First-principles data

r²SCAN+rVV10 gives MgCrSb (magnesium chromium antimonide) [P4/nmm] an atomic volume of 21 A^3/atom. r²SCAN+rVV10 predicts that Zr₂PtSb₄ (zirconium platinum antimonide) [P2₁/m] has an atomic volume of 24 A^3/atom. r²SCAN gives MgReF₆ (magnesium rhenium fluoride) [R3̄] an atomic volume of 13 A^3/atom. r²SCAN gives CrSi₃ (chromium silicide) [C2/m] an atomic volume of 14 A^3/atom. r²SCAN+U+rVV10 gives FeNb2O7 [P-1] an atomic volume of 12 A^3/atom. r²SCAN gives BaSrIn₂Se₅ (barium strontium indium selenide) [I4/mcm] an atomic volume of 31 A^3/atom. In the lab, Os2Si3 (P-4c2) shows a volume of 13.75 Å³/atom (diffraction). r²SCAN gives osmium sesquisilicide [P4̄c2] an atomic volume of 14 A^3/atom. r²SCAN+rVV10 predicts that VMoS₄F [R3m] has an atomic volume of 17 A^3/atom. HSE06 gives Mn₆WO₁₂ (manganese tungsten oxide) [R3̄] an atomic volume of 10 A^3/atom. r²SCAN predicts that YFeScCrN₄ [Cmmm] has an atomic volume of 11 A^3/atom. r²SCAN gives FeNiB (iron nickel boride) [P4/nbm] an atomic volume of 9 A^3/atom. In the lab, Tm2S3 (Ia-3) shows a volume of 24.35 Å³/atom (diffraction). r²SCAN gives Tm2S3 [Ia-3] an atomic volume of 24 A^3/atom. r²SCAN predicts that TiBe [Pm-3m] has an atomic volume of 13 A^3/atom. r²SCAN+rVV10 predicts that MoSbS4 [P-1] has an atomic volume of 21 A^3/atom. r²SCAN+rVV10 gives FeHfZrS₅ (iron hafnium zirconium sulfide) [P2₁/m] an atomic volume of 20 A^3/atom. r²SCAN+rVV10 predicts that AlHfVO₆ (aluminum hafnium vanadium oxide) [Pna2₁] has an atomic volume of 10 A^3/atom.